Computed values

| Crystal | Symmetry | Case | Theory | Volume [Å^3/atom] | expt. |
|---|---|---|---|---|---|
| Co2Ni3Si10 | Immm | +2.4% uniaxial strain along [010] | GFN1-xTB (tight binding) | 14.4 | - |
| GdMn4Al8 | I4/mmm | - | PBE+U | 15.2 | - |
| Zr2Ni | I4/mcm | - | EAM (force field) | 17.8 | volume = 18.32 Å³/atom (diffraction) |
| delta-LiV2O5 | - | - | MACE-MPA-0 (machine-learned potential) | 13.3 | volume = 12.53 Å³/atom (diffraction) |
| β-silicon nitride | P63/m | - | PBE+D3(BJ) | 10.5 | volume = 10.40 Å³/atom (295 K, diffraction) |
| AuAlCl4 | R-3m | - | rVV10 | 22.2 | - |
| Pb2ZrHfO6 | Pmm2 | biaxial ε∥ = -2%, (001) plane | DFT-r2SCAN | 14.2 | - |
| delafossite silver chromite | R-3m | - | DFT-r2SCAN | 12.0 | volume = 11.90 Å³/atom (diffraction) |
| InVN2Cl2 | Cm | - | PET-MAD-S 1.6+D3(BJ) (machine-learned potential) | 19.0 | - |
| BaPbSn2O6 | P4/mmm | - | PET-OMAD-S (machine-learned potential) | 13.8 | - |
| Si5C3Ge2 | R3m | under 1.5 GPa pressure | GFN1-xTB (tight binding) | 16.2 | - |
| Sc3Ga2N5 | R-3m | - | DFT-PBEsol | 10.5 | - |
| CoCu3 | Cmme | - | vdW-DF | 12.4 | - |
| Y2BiO2 | I4/mmm | - | DFT-r2SCAN | 20.2 | - |
| TaWCN | P3m1 | - | PET-OMat-S (machine-learned potential) | 10.8 | - |
| Te2SO9 | Cmmm | under 16 GPa pressure | DFT-r2SCAN | 11.7 | - |
| calomel (mercurous chloride) | - | - | rev-vdW-DF2 | 27.6 | volume = 27.35 Å³/atom (diffraction) |
| ZrSnSe4 | P-4m2 | under 2 GPa pressure | PET-OMAD-S (machine-learned potential) | 23.8 | - |
| Al2AsBi | P-4m2 | - | DFT-PBEsol | 27.6 | - |
| NiCuAl2 | P4/mmm | +2% uniaxial strain along [001] | revPBE | 13.0 | - |
| TiSi3C3Sn | P3m1 | - | DFT-PBE | 14.1 | - |
| PtIn4 | Im-3m | - | DFT (LDA) | 24.1 | - |
| Nb4IrCu3 | P4/mmm | - | MACE-MPA-0 (machine-learned potential) | 15.3 | - |
| MnFePt6 | P4/mmm | - | DFT-PBE | 15.0 | - |